Computed values

1. HfMoN2 in No. 187, pressurized to 5 GPa: rev-vdW-DF2 mean atomic volume 10.8 Å3/atom
2. Mn2Co2V2O9 in P-3c1: PBE+U total magnetic moment per atom 1.07 μ_B/atom
3. AuTlSe2 in No. 119, under biaxial strain of +1% in the (001) plane: optB88-vdW mean atomic volume 26.9 Å3/atom
4. SnWO5 in Pm: r2SCAN (remark: doubtful) electron effective mass 0.51 mₑ
5. GeSnO4 in No. 65: PBEsol lowest optical phonon frequency at Γ (imaginary shown as negative) 116.3 cm-1
6. CoNi3Si8 in No. 47, +3.6% strain applied along the [001] axis: MACE-MPA-0 (machine-learned potential) E(ε) − E(0) 8.518 meV/atom, tension-positive uniaxial stress 5.720 GPa
7. GaB2N2P in No. 156: r²SCAN+D3(BJ) mean atomic volume 9.4 Å3/atom
8. In4Ga4P3As5 in No. 156: PBE mean atomic volume 25.5 Å3/atom
9. Ag2TaNbS6 in No. 83, pressurized to 6 GPa: RPBE+SOC average DOS within approximately ±0.2 eV of the Fermi level 0.218 states/eV per atom
10. Sn2Ge5Si in R3m: PET-OMat-S (machine-learned potential) ΔEf 0.06 eV/atom
11. Cu6SeS5 in No. 8, under biaxial strain of -1.6% in the (010) plane: PET-OMat-S (machine-learned potential) E(ε) − E(0) 3.359 meV/atom, average in-plane stress (σxx + σyy)/2 (tensile > 0) -1.946 GPa
12. w-BN, under biaxial strain of +0.5% in the (10-10) plane: PBEsol cell length c 4.226 angstrom, mass density 3.470 g/cm^3, nearest-neighbor distance averaged over all atoms 1.560 angstrom, shortest N–neighbor distance in the first coordination shell 1.560 angstrom, maximum distance from N to its first-shell neighbors 1.583 angstrom, ε⊥ (normal to the (10-10) plane) -0.105 % [measured: unstrained BN (wurtzite (B4), P63mc): a = 2.55, c = 4.215 Å (X-ray powder diffraction); unstrained BN (wurtzite, P63mc): density 3.49 g/cm³ (calculated from X-ray data)]
13. In4SiGe3O14 in R-3m, -1% uniaxial strain along [1-100]: PET-OMat-S (machine-learned potential) mean atomic volume 10.7 Å3/atom
14. PbCdSe2 in No. 156: PBE (remark: doubtful) electron effective mass 0.37 mₑ
15. TaNbN2 in No. 141: LDA average DOS within approximately ±0.2 eV of the Fermi level 0.424 states/eV per atom
16. AlBN2 in No. 38: rev-vdW-DF2 ΔEf -1.07 eV/atom
17. Ni2CuSn in No. 216: LDA mean atomic volume 12.5 Å3/atom [measured: Ni2CuSn (Fm-3m): volume 13.05 Å³/atom (diffraction)]
18. rocksalt ScN in No. 225, under biaxial strain of +2% in the (001) plane: PBE (remark: without LO-TO splitting) maximum zone-center phonon frequency (no LO-TO splitting) 320 cm-1 [measured: ScN (Fm-3m): highest zone-centre phonon 340.7 cm⁻¹ (film, spectroscopic ellipsometry)]
19. Pt in Fm-3m: PBE mean atomic volume 15.6 Å3/atom [measured: volume 15.08 Å³/atom (diffraction)]
20. B2 ScRu in No. 221: PBE average DOS within approximately ±0.2 eV of the Fermi level 0.939 states/eV per atom, average band velocity magnitude at EF 5.127 10⁵ m/s
21. Ti3CN2 in No. 71, under biaxial strain of +2.4% in the (010) plane: PBE average DOS within approximately ±0.2 eV of the Fermi level 0.377 states/eV per atom
22. FeSi-type CoSi, -1% strain applied along the [001] axis: PBEsol mean atomic volume 10.6 Å3/atom
23. Ag2TaNbO6 in No. 38: PBEsol mass density 5.824 g/cm^3, nearest-neighbor distance averaged over all atoms 1.954 angstrom, a-axis lattice constant 5.622 angstrom, length of lattice vector b 7.028 angstrom, cell length c 8.450 angstrom, ⟨d⟩ from the Ag site to its 4 NNs 2.290 angstrom
24. Li2TiWO6 in No. 83: HSE06 computed VBM–CBM gap 2.84 eV